{"compound": "Al2ClF5", "space_group": "I4/mmm", "method": "SevenNet-l3i5 (machine-learned potential)", "heat of formation [eV atom⁻¹]": -3.12}
{"compound": "ordered Mg0.5Zn0.5O", "space_group": "P4/mmm", "method": "PBE+D3", "remark": "doubtful: it includes the strain energy of another functional's geometry", "heat of formation [eV atom⁻¹]": -2.08}
{"compound": "ordered NaCl0.6Br0.4", "space_group": "C2/m", "method": "PBEsol", "heat of formation [eV atom⁻¹]": -1.77}
{"compound": "sulvanite-type TaCu3S4", "space_group": "P-43m", "method": "rSCAN", "remark": "doubtful: it includes the strain energy of another functional's geometry", "heat of formation [eV atom⁻¹]": -0.74}
{"compound": "HfZrS4", "space_group": "P2/m", "method": "MACE-MPA-0+D3(BJ) (machine-learned potential)", "heat of formation [eV atom⁻¹]": -1.67}
{"compound": "GeO2", "space_group": "R32", "method": "PBE", "heat of formation [eV atom⁻¹]": -1.53, "measured": "GeO2 (phase not stated): formation enthalpy = -131.7 kcal/mol (298 K)"}
{"compound": "Sb2SeTe2", "space_group": "Pm", "system": "freestanding sheet, 1-layer-thick film", "method": "PBE+D3(BJ)", "heat of formation [eV atom⁻¹]": -0.09}
{"compound": "ReMoS4", "space_group": "Cm", "method": "optB86b-vdW", "remark": "doubtful: it includes the strain energy of another functional's geometry", "heat of formation [eV atom⁻¹]": -0.75}
{"compound": "LiAgSe", "space_group": "P21", "method": "vdW-DF-cx", "remark": "doubtful: it includes the strain energy of another functional's geometry", "heat of formation [eV atom⁻¹]": -0.63}
{"compound": "PtS2", "space_group": "P-3m1", "system": "sheet, 1 layer", "method": "MACE-MPA-0+D3(BJ) (machine-learned potential)", "heat of formation [eV atom⁻¹]": -0.30}
{"compound": "B20 PtAl", "space_group": "P213", "method": "r2SCAN", "remark": "doubtful: it includes the strain energy of another functional's geometry", "heat of formation [eV atom⁻¹]": -1.12, "measured": "formation enthalpy = -47.95 kcal/mol (298 K)"}
{"compound": "SiO2", "space_group": "Pna21", "method": "PBE", "heat of formation [eV atom⁻¹]": -2.81, "measured": "SiO2 (P3221): formation enthalpy = -910.6 kJ/mol, or -3.146 eV/atom (298.15 K, CODATA key value)"}
{"compound": "ordered CdI1.5Cl0.5", "space_group": "R-3m", "method": "PBE+D3(BJ)", "heat of formation [eV atom⁻¹]": -0.95}
{"compound": "ordered NaAl0.5In0.5Si2O6", "space_group": "C2", "method": "r2SCAN", "remark": "doubtful: it includes the strain energy of another functional's geometry", "heat of formation [eV atom⁻¹]": -2.84}
{"compound": "ScGaInN3", "space_group": "Pm", "method": "r2SCAN", "remark": "doubtful: it includes the strain energy of another functional's geometry", "heat of formation [eV atom⁻¹]": -0.69}
{"compound": "Sn2GeSi5", "space_group": "P1", "method": "PBEsol", "heat of formation [eV atom⁻¹]": 0.10}
{"compound": "ordered CdAl2Se2.5S1.5", "space_group": "Cm", "method": "LDA", "heat of formation [eV atom⁻¹]": -0.89}
{"compound": "NbHfS4", "space_group": "P2/m", "method": "LDA", "remark": "doubtful: it includes the strain energy of another functional's geometry", "heat of formation [eV atom⁻¹]": -1.42}
{"compound": "PtPdGe2", "space_group": "Pmn21", "method": "PBE", "remark": "doubtful: it includes the strain energy of another functional's geometry", "heat of formation [eV atom⁻¹]": -0.40}
{"compound": "BiSbS3", "space_group": "P21/m", "method": "PBEsol+D3(BJ)", "remark": "doubtful: it includes the strain energy of another functional's geometry", "heat of formation [eV atom⁻¹]": -0.43}
{"compound": "V3GeN", "space_group": "Cmcm", "method": "r2SCAN", "heat of formation [eV atom⁻¹]": -0.80}
{"compound": "Ga2In4TeSe5", "space_group": "Cm", "method": "r²SCAN+rVV10", "remark": "doubtful: it includes the strain energy of another functional's geometry", "heat of formation [eV atom⁻¹]": -0.59}
{"compound": "MnW", "space_group": "Cmm2", "method": "PBEsol", "heat of formation [eV atom⁻¹]": 0.14}
{"compound": "LaPtInSi2", "space_group": "Pmm2", "method": "PBEsol", "remark": "doubtful: it includes the strain energy of another functional's geometry", "heat of formation [eV atom⁻¹]": -0.67}